MACE-MPA-0 (machine-learned potential) predicts that MgZnO2 (P3m1) has an E_form of -2.2 eV atom⁻¹.

PBEsol gives ZB GaAs (+2.25% shear, axes [110] and [001]) a strain energy Es of 1.921 meV/atom and a shear stress of 1.196 GPa.

PBEsol gives wurtzite ZnTe an a-axis length of 4.279 Å, a c lattice constant of 7.043 Å, a volumetric mass density of 5.740 g/cm³, an average nearest-neighbor distance ⟨dNN⟩ of 2.626 Å, a shortest Zn–neighbor distance in the first coordination shell of 2.626 Å and a d_max from Zn to its first coordination shell of 2.631 Å. As measured, ZnTe (P63mc) has a = 4.31, c = 7.09 Å (hexagonal high-temperature form, high-temperature form, above 430 C). As measured, ZnTe (zincblende, F-43m) has a density of 5.6 g/cm³ (300 K).

LDA predicts that Ge4SSe2Te (No. 6) has a hole effective mass (harmonic mean over directions) of 0.515 m_0.

rigid-ion Morse (force field) gives tetragonal BaTiO3 (at 8 gigapascals) (remark: doubtful; without LO-TO splitting) a highest Γ-point phonon frequency of 684 cm-1. Experiment gives BaTiO3 (P4mm) at ambient pressure a highest zone-centre phonon of 515 cm⁻¹ (single crystal, Raman).

LDA (VWN) predicts that a two-dimensional crystal of MoSTe (-2% uniaxial strain along the shortest lattice vector) (remark: doubtful) has an electron effective mass m* of 0.66 m_0.

PBE gives MnPdNi2 (No. 139) an electronic DOS in a window of about ±0.2 eV centered on the Fermi energy of 1.342 states/eV per atom, a mean Fermi speed of 2.046 10⁵ m/s, an electron spin polarization in an energy window around EF of -41.77 % and a largest local magnetic moment (spin contribution) of 3.547 μ_B.

PBEsol predicts that BaMnPAs (I4/mmm) has a largest local magnetic moment (spin contribution) of 2.814 μ_B.